At the HSE level, CaZr2Ir2 (space group I4/mmm) (+3% biaxial strain in the (001) plane) shows an average volume per atom of 23 Å³/atom.
According to DFT-LDA, cubic zirconium trialuminide (pressurized to 3 GPa) has an average volume per atom of 16 Å³/atom. Experiment gives ZrAl3 (I4/mmm) at ambient pressure a volume of 17.28 Å³/atom (diffraction).
At the rVV10 level, BiSbS2Br2 (space group P-1) shows an average electron effective mass of 0.26 m0.
At the GGA-PBEsol level, LaLuY2O6 (space group Pm) shows an average electron effective mass of 1.13 m0.
According to HSE12s, monoclinic Zn2SrBa3P2Sb2 (space group Pm) has a calculated band gap of 1.0 eV.
According to r²SCAN, rhombohedral RhLaF6 (space group R-3) (in the unit cell of YRhF6) (remark: without LO-TO splitting) has a maximum zone-center phonon frequency (no LO-TO splitting) of 577 cm^-1.
According to TM, A15 V3Ge has a D(E) averaged from about 0.4 eV below to about 0.4 eV above E_F of 1.250 states/eV per atom.
At the r²SCAN level, cubic ZrAg3KSe4 (space group P-43m) (under uniaxial strain of +0.8% in the [110] direction) shows a calculated min. direct gap of 2.126 eV.
According to WC+SOC, cubic Pt3Zr has a D(E) averaged from about 0.2 eV below to about 0.2 eV above E_F of 0.184 states/eV per atom and a Fermi-surface average of v_F of 3.450 10⁵ m/s.
At the r2SCAN+D3(BJ) level, tetragonal AlInMg5 (space group P4/mmm) shows an average volume per atom of 23 Å³/atom.
At the r²SCAN level, GaAlP2 (space group C2/m) (at 0.5 GPa) (remark: without LO-TO splitting) shows a maximum zone-center phonon frequency (no LO-TO splitting) of 472 cm^-1.
According to r²SCAN, Re2MoS5Se (space group Cm) has an average electron effective mass of 0.81 m0.
At the revTPSS level, cubic ZnPd3 (space group Pm-3m) shows an average volume per atom of 14 Å³/atom.
According to DFT-LDA, HfNb2Au (space group P4/mmm) has an average volume per atom of 18 Å³/atom.
At the MS2 level, cubic ordered Mg0.5Cd0.5Cu (space group Fm-3m) shows a D(E) averaged from about 0.2 eV below to about 0.2 eV above E_F of 0.266 states/eV per atom and a Fermi-surface average of v_F of 12.62 10⁵ m/s.
At the mBEEF level, tetragonal RhFeSi2 (space group P4/mmm) shows a D(E) averaged from about 0.2 eV below to about 0.2 eV above E_F of 0.384 states/eV per atom, a Fermi-surface average of v_F of 4.570 10⁵ m/s, a spin polarization near the Fermi level of 59.76 % and a highest spin magnetic moment among all atomic sites of 1.210 μ_B.
According to GGA-PBEsol, half-Heusler lithium zinc arsenide (pressurized to 4.5 GPa) has an average volume per atom of 16 Å³/atom.
According to HSE, Rh2GaSi2 (space group C2/m) has an average volume per atom of 14 Å³/atom.
According to r2SCAN+D3(BJ), RhO2F6 (space group P-1) (at 2 GPa) has a magnetic moment per atom of 0.1 μ_B/atom.
At the HSE level, trigonal Sn2TiVC4 (space group P3m1) shows an average volume per atom of 14 Å³/atom.
According to GGA-PBEsol, monoclinic strontium metatantalate (space group C2/m) (remark: without LO-TO splitting) has a maximum zone-center phonon frequency (no LO-TO splitting) of 843 cm^-1.
According to GGA-PBEsol, Cd4SbAsCl2 (space group I-4) (remark: doubtful) has a reciprocal of the direction-averaged inverse hole effective mass of 1.504 m0.
According to r²SCAN, orthorhombic Ga4S4TeSe (space group Imm2) has a formation energy of -0.8 eV/atom.
At the MVS level, monoclinic HfIn2Cl2Br4 (space group C2/m) shows a calculated band gap of 2.7 eV.
At the GGA-PBEsol level, tetragonal K2Cs2OIBr (space group I4mm) (remark: doubtful) shows a reciprocal of the direction-averaged inverse hole effective mass of 1.999 m0.
At the AM05 level, tetragonal In5LiCa (space group P4/mmm) shows a formation energy of -0.2 eV/atom.
At the DFT-LDA level, tetragonal AgCuBa2C (space group P4/mmm) shows an average volume per atom of 24 Å³/atom.
According to r²SCAN, triclinic CdAuNaSiS2Se2 (space group P1) has a density ρ of 4.934 g/cm3, an average nearest-neighbor distance of 2.324 Å, a lattice parameter a of 5.191 Å, a unit cell dimension b of 5.984 Å, a lattice constant c of 7.230 Å and an average nearest-neighbor distance at the 4-coordinate Au site of 2.783 Å.
At the GGA-PBEsol level, orthorhombic PdLa2Si3 (space group Pmm2) (under biaxial strain of +3% in the (001) plane, other dimensions fixed) (remark: without LO-TO splitting) shows a maximum zone-center phonon frequency (no LO-TO splitting) of 377 cm^-1.
According to HSE, tetragonal In2Ni (space group I4/mcm) has a bulk modulus of 83 GPa.
At the r²SCAN level, monoclinic Zn4Hg2TeSSe4 (space group C2) shows a reciprocal of the direction-averaged inverse hole effective mass of 0.198 m0, a highest zone-center phonon frequency of the computed cell of 289.0 cm^-1 and a ΔH_mix relative to HgZn2SSe2 (Imm2) and HgZn2TeSe2 (Imm2) of 0.722 meV/atom.
At the DFT-LDA level, K3Ag3Sb2 (space group R-3m) shows an average volume per atom of 28 Å³/atom.